DFT results

crystal; space group; system; measured; theory; result
Mn5Si3; P63/mcm; -1.5% biaxial strain in the (0001) plane; unstrained Mn5Si3 (P63/mcm): volume 12.38 Å³/atom (diffraction); DFT-PBE; average volume per atom 11 Å³ per atom
Lu2YSc3O9; P3m1; -; -; WC; theoretical band gap E_g 3.3 eV